{"formula": "SnHg3Se3Te", "sg": "Pm", "xc": "LDA (VWN)", "calculated E_gap [eV]": 0.00}
{"formula": "galena (lead(II) sulfide)", "case": "+2.4% shear strain between [001] and [110]", "xc": "GGA-PBE", "frequency of the lowest Γ-point optical mode (negative values denote imaginary frequencies) [cm^-1]": 25.90}
{"formula": "ordered W0.5Mo0.5N", "sg": "P-3m1", "case": "-2% biaxial strain in the (0001) plane", "xc": "GGA-PBEsol", "lattice strain Δd/d0 of the (0001) planes [%]": 1.247}
{"formula": "Zr2CN", "sg": "Imma", "xc": "PET-OMAD-S (machine-learned potential)", "cell volume per atom [Å3/atom]": 12.2}
{"formula": "Mg3Zn5S7Se", "sg": "P3m1", "case": "+2% biaxial strain in the (11-20) plane", "xc": "PET-OMat-S (machine-learned potential)", "cell volume per atom [Å3/atom]": 22.2}
{"formula": "lithium bismuthide", "sg": "P63/mmc", "xc": "revPBE+D3(BJ)", "cell volume per atom [Å3/atom]": 18.9}
{"formula": "NaBaZrBiO6", "sg": "F-43m", "case": "-0.5% biaxial strain in the (001) plane", "xc": "PET-OMat-S (machine-learned potential)", "cell volume per atom [Å3/atom]": 14.9}
{"formula": "ordered Sn0.5Ge0.5O2", "sg": "Cmmm", "case": "-0.8% uniaxial strain along [100]", "xc": "rigid-ion Morse (force field)", "frequency of the lowest Γ-point optical mode (negative values denote imaginary frequencies) [cm^-1]": 160.3}
{"formula": "vanadium(III) chloride", "sg": "R-3", "case": "at 6 GPa", "xc": "PBE+D3(BJ)", "relative volume variation [%]": -15.32}
{"formula": "W3Ti4MoSi8", "sg": "Pm", "xc": "r²SCAN", "cell volume per atom [Å3/atom]": 14.3}
{"formula": "Al2SeS", "case": "sheet", "xc": "r2SCAN+rVV10", "electron affinity (EA) [eV]": 3.88}
{"formula": "niobium diselenide", "sg": "P63/mmc", "xc": "GFN1-xTB (tight binding)", "cell volume per atom [Å3/atom]": 17.5, "expt.": "volume = 21.44 Å³/atom (diffraction)"}
{"formula": "CuFe7C2", "sg": "P4/mmm", "xc": "DFT-LDA", "remark": "doubtful", "density of states at the Fermi energy [states/eV per atom]": 0.540}
{"formula": "beta-gallium(III) oxide", "sg": "C2/m", "case": "+2% uniaxial strain along [010]", "xc": "PET-OMat-S+D3(BJ) (machine-learned potential)", "strain energy per atom [meV/atom]": 3.319, "σ_uniaxial (tensile > 0) [GPa]": 4.804}
{"formula": "Zr2Co2AsSb", "sg": "R3m", "xc": "GGA-PBE", "remark": "without LO-TO splitting", "highest phonon wavenumber at q = 0 (without LO–TO splitting) [cm^-1]": 255}
{"formula": "Ni4ZnAl3", "sg": "P4/mmm", "xc": "GGA-PBEsol", "cell volume per atom [Å3/atom]": 11.7}
{"formula": "Ba2AgSb", "sg": "Fm-3m", "xc": "GGA-PBE", "remark": "without LO-TO splitting", "highest phonon wavenumber at q = 0 (without LO–TO splitting) [cm^-1]": 87}
{"formula": "Ti2MnCo", "sg": "P4/mmm", "xc": "r²SCAN", "magnetic moment [Bohr magnetons per atom]": 0.06}
{"formula": "AlBNP", "sg": "P-6m2", "case": "+0.75% biaxial strain in the (0001) plane", "xc": "PBE+D3", "cell volume per atom [Å3/atom]": 14.9}
{"formula": "ordered In0.5Ga0.5Se", "case": "nanosheet", "xc": "GGA-PBEsol", "remark": "doubtful", "ionization potential [eV]": 6.07}
{"formula": "PtFe3", "sg": "P4/mmm", "xc": "revPBE", "magnetic moment [Bohr magnetons per atom]": 2.17, "expt.": "PtFe3 (Cu3Au (L1_2) type, ordered, Pm-3m): saturation moment per atom = 2.2 μB (extrapolated to 0 K, magnetization)"}
{"formula": "PtPdGeSi", "sg": "P21", "xc": "PET-OMat-S (machine-learned potential)", "bulk modulus K [GPa]": 95}
{"formula": "ordered In0.8Ga0.2Bi", "sg": "R3m", "xc": "GGA-PBE", "ΔEf [eV per atom]": 0.02}
{"formula": "AuCu3-type ThSn3", "sg": "Pm-3m", "case": "-3% biaxial strain in the (001) plane, other dimensions held", "xc": "r²SCAN", "average nearest-neighbour interatomic distance [Å]": 3.253, "shortest Th nearest-neighbour distance [Å]": 3.253, "largest Th–ligand distance in the first coordination shell [Å]": 3.304}
{"formula": "K3YNi2O6", "sg": "Pnnm", "xc": "PBE+U", "magnetic moment [Bohr magnetons per atom]": 0.00}
{"formula": "AlInGa6As8", "sg": "I-42m", "xc": "DFT-LDA", "harmonic average of the effective mass of holes over crystal directions [m_e]": 0.086}
{"formula": "YSc2N3", "sg": "Immm", "case": "at 8 GPa", "xc": "PET-OMAD-S (machine-learned potential)", "cell volume per atom [Å3/atom]": 11.7}
{"formula": "WMoSe2Te2", "sg": "P3m1", "case": "-2.4% uniaxial strain along [1-100]", "xc": "PBE+D3(BJ)", "remark": "without LO-TO splitting", "highest phonon wavenumber at q = 0 (without LO–TO splitting) [cm^-1]": 323}
{"formula": "CuSnAl2S5", "sg": "P3m1", "case": "at 4 GPa", "xc": "rev-vdW-DF2", "relative volume variation [%]": -6.168}
{"formula": "LiLaZn4Ge4", "sg": "P4mm", "case": "on the lattice of LiLaAu4Ge4", "xc": "GGA-PBEsol", "N(E) within ~0.2 eV of EF [states/eV per atom]": 0.219}
{"formula": "MgMnO2", "sg": "C2/m", "xc": "GGA-PBEsol", "remark": "doubtful", "CBM effective mass [m_e]": 1.62}
{"formula": "Ba2CaTi3O9", "sg": "P-3m1", "xc": "MACE-MPA-0+D3(BJ) (machine-learned potential)", "cell volume per atom [Å3/atom]": 12.4}